Simulation summary

At the PET-OMAD-S (machine-learned potential) level, tetragonal Mo2B in I4/mcm (-0.5% uniaxial strain along [001]) shows a cell volume per atom of 11.9 Å3/atom. As measured, unstrained Mo2B (I4/mcm) has a volume of 12.15 Å³/atom (diffraction).
According to DFT-PBEsol, Au₂Pt₇ in P3̄1m has a density of states within about 0.2 eV of the Fermi energy of 1.319 states/eV per atom, a Hill shear modulus of 59.99 GPa, a Young's modulus E in the Hill approximation of 167.1 GPa, an elastic stiffness c11 of 372.6 GPa, an elastic stiffness c12 of 210.5 GPa and an elastic stiffness c13 of 203.6 GPa.
According to PBEsol+D3(BJ), C2H6Zn in P21/c has a calculated band gap of 4.05 eV.
At the BEEF-vdW level, Hf2MnNi2 in Immm shows a formation enthalpy of -0.31 eV atom⁻¹.
At the AK13 level, ZnIn₃AsTe₄ in P1 shows an electron band mass of 0.20 mₑ.
At the DFT-HSE06 level, RuAuNi4Si6 in Pmm2 shows a density of states within about 0.4 eV of the Fermi energy of 0.214 states/eV per atom.
According to DFT-r2SCAN, Mo₃AsP₂ in R32 (ordered R32 structure with 42% unlike-atom pairs) has a volumetric mass density of 7.840 g/cm³, an average nearest-neighbor distance ⟨dNN⟩ of 2.461 Å, an a-axis lattice constant of 5.667 Å and a unit cell dimension c of 19.41 Å.
According to DFT-HSE06, AlSiGe₂C₃N in Pm has a formation enthalpy of -0.16 eV atom⁻¹.
At the MS1 level, CaNi₄Sb₂ in R3̄m (remark: doubtful: it includes the strain energy of another functional's geometry) shows a formation enthalpy of -0.35 eV atom⁻¹.
According to DFT-HSE06, AgZnPS2O2 in C2 has a cell volume per atom of 18.3 Å3/atom.
According to DFT (LDA), HfZr2O6 in P-3m1 has a calculated band gap of 3.39 eV.
At the DFT-r2SCAN level, UHg₂ in P6/mmm shows a cell volume per atom of 23.1 Å3/atom. In experiments on UHg2 (P6/mmm), the volume is 23.00 Å³/atom (diffraction).
At the DFT-HSE06 level, NbW₅Mo in Fmm2 shows a density of states within about 0.2 eV of the Fermi energy of 0.323 states/eV per atom.
According to DFT-r2SCAN, InBi in P6̄m2 (uniaxial strain ∥ [0001]: -2%) has a mean Fermi speed of 10.13 10⁵ m/s.
According to DFT (LDA), cubic CaSiO3 perovskite in Pm-3m (-2.25% biaxial strain in the (001) plane, other dimensions held) has an electron band mass of 0.43 mₑ.
At the SevenNet-0 (machine-learned potential) level, Rh₃Co₁₃ in Cmm2 (remark: without LO-TO splitting) shows a maximum zone-center phonon frequency (no LO-TO splitting) of 284 cm^-1.